## Mg2Zn2SeTe3 (Fmm2), -1.5% uniaxial strain along [100]
GGA-PBEsol results
energy relative to the unstrained cell: 1.125 meV/atom
uniaxial stress, positive in tension: -0.789 GPa

## TiSnPb2O6 (R3m)
r2SCAN meta-GGA results
mean electron effective mass: 1.01 m_e

## ZnNi2Fe (Pmmm)
r2SCAN meta-GGA results
calculated band gap: 0.00 eV

## NiFe (P4/nmm), -2% biaxial strain in the (110) plane
GGA-PBE results
density of states within about 0.2 eV of the Fermi level: 0.891 states/eV per atom
mean Fermi velocity: 3.016 10⁵ m/s
largest spin moment on one atom: 2.624 μB
energy relative to the unstrained cell: 4.787 meV/atom
mean in-plane stress, positive in tension: -3.499 GPa
observed: unstrained NiFe (alloy, Fm-3m): ordered moment 2.6 μB (for Fe, neutron diffuse scattering)

## LiInO2 (lithium indium oxide) (I41/amd)
DFT-LDA results
calculated smallest direct gap: 2.844 eV

## InScO3 (R3c)
GGA-PBEsol results
volume: 12.1 Å³/atom

## Sn3CuO4 (P4mm), under biaxial strain of +0.8% in the (001) plane
DFT-LDA results
density of states within about 0.2 eV of the Fermi level: 0.225 states/eV per atom

## Al3PAs2 (Imm2), -1% uniaxial strain along [010]
DFT-LDA results
remark: doubtful
mean electron effective mass: 0.34 m_e

## AlGa2P3 (P63mc)
optB88-vdW results
hole mass (harmonic mean over directions): 0.267 m_e

## Pt3IrSi4 (Cm), -1.5% uniaxial strain along [001]
vdW-DF2 results
density of states within about 0.4 eV of the Fermi level: 0.228 states/eV per atom

## Mg5S4Se (R3m)
r²SCAN+D4 results
volume: 23.1 Å³/atom

## Fe3SnGe2 (P-6m2), ferromagnetic
DFT-LDA results
net magnetic moment: 0.79 μB/atom